Computed values

crystal, symmetry, functional, formation enthalpy [eV/atom], experiment
SnGeS3, "P21/c, no. 14", r2SCAN meta-GGA, -0.44, -
Ba4B11O20F, Cmc21, PBE+D3, -2.74, -
beryl (Be3Al2Si6O18), -, DFT (PBEsol), -2.90, "formation enthalpy -9007 kJ/mol, or -3.2188 eV/atom (beryl, 298 K)"
γ-CsPbI3, -, RPBE, -1.05, formation enthalpy -538.9 kJ/mol (solution calorimetry in DMSO)
tetragonal PbWO4, -, DFT (PBEsol), -1.94, formation enthalpy -1121 kJ/mol (298 K)
TiNiSb, F-43m, optB88-vdW, -0.49, -
cubic Laves phase ScNi2, -, revPBE+D3, -0.56, "formation enthalpy -129 kJ/mol (give or take 0.024, by direct synthesis calorimetry)"
α-NaVO3, "C2/c, no. 15", DFT (PBEsol), -2.34, "formation enthalpy -1148 kJ/mol (298 K, Barin's thermochemical tables)"
Ba4Ru3O10, "Cmce, no. 64", r²SCAN+rVV10, -2.23, -
L21 Ni2NbGa, -, LAK, -0.29, -
LaNi, "Cmcm, no. 63", LAK, -0.14, "formation enthalpy -49.6 kJ/mol (298 K, high temperature calorimetry)"
α-CaSiN2, -, HSE06 hybrid DFT, -1.29, -